First-principles data

Ga3Dy (R-3m) by r2SCAN -> average volume per atom 18.9 Å³ per atom; vs measured: Ga3Dy (Pm-3m): volume 19.48 Å³/atom (diffraction)
PdAg2Br8 (C2/m) by r2SCAN+rVV10 -> average volume per atom 30.7 Å³ per atom
PmHICl (R3m) by r2SCAN+rVV10 -> average volume per atom 24.4 Å³ per atom
Ag4SrAs2 (R-3m) by r2SCAN -> average volume per atom 21.0 Å³ per atom
VTa3Se8 (R-3m) by r2SCAN+rVV10 -> average volume per atom 22.6 Å³ per atom
CsNa3P4O12·4H2O (Imm2) by r2SCAN -> average volume per atom 12.1 Å³ per atom; vs measured: volume 12.39 Å³/atom (diffraction)
In2ZnLa2 (C2/m) by r2SCAN -> average volume per atom 28.3 Å³ per atom
SnMnS3 (Pnma) by r2SCAN+rVV10 -> average volume per atom 20.1 Å³ per atom
TbNi2Ge2 (I4/mmm) by r2SCAN -> average volume per atom 15.9 Å³ per atom
U3Sr2S8 (C2/m) by r2SCAN+rVV10 -> average volume per atom 28.9 Å³ per atom
Al7Ga6Sc4 (Im-3m) by r2SCAN -> average volume per atom 17.4 Å³ per atom
RbPdPSe4 (I4/mcm) by r2SCAN+rVV10 -> average volume per atom 31.9 Å³ per atom
C12H16N2 (P21/c) by r2SCAN+rVV10 -> average volume per atom 8.7 Å³ per atom
VBa2N3 (Cmce) by r2SCAN -> average volume per atom 18.4 Å³ per atom
YNi2In3 (P6/mmm) by r2SCAN -> average volume per atom 19.5 Å³ per atom
Cs5H2F3 (C2/m) by r2SCAN+rVV10 -> average volume per atom 29.2 Å³ per atom
DyPm2Li3S6 (C2/m) by r2SCAN -> average volume per atom 21.4 Å³ per atom
AuSrBa2 (R3m) by r2SCAN -> average volume per atom 51.5 Å³ per atom
GaBa12Si3S20 (Pm) by r2SCAN+rVV10 -> average volume per atom 26.9 Å³ per atom
BiRb2CsBr6 (P21/c) by r2SCAN+rVV10 -> average volume per atom 39.9 Å³ per atom
BaGa(PO4)2 (C2/m) by r2SCAN -> average volume per atom 13.5 Å³ per atom
ScMg2Zr (P4mm) by r2SCAN -> average volume per atom 23.1 Å³ per atom
Fe5B6 (Cmmm) by r2SCAN -> average volume per atom 7.9 Å³ per atom
Pb6Bi2Se2S7 (R-3m) by r2SCAN+rVV10 -> average volume per atom 26.8 Å³ per atom